indium scandium nitride (InSc₅N₆) (#187) by GGA-PBEsol → mean atomic volume 13 A^3/atom
magnesium cobalt oxide (MgCo₃O₄) (#156) by PET-OMat-S (machine-learned potential) → mean atomic volume 12 A^3/atom
CsKMgSe2 (P-4m2) by r2SCAN meta-GGA → mean atomic volume 34 A^3/atom
zincblende boron monophosphide (#216) by GFN1-xTB (tight binding) → mean atomic volume 12 A^3/atom [experimental value: volume 11.77 Å³/atom (diffraction)]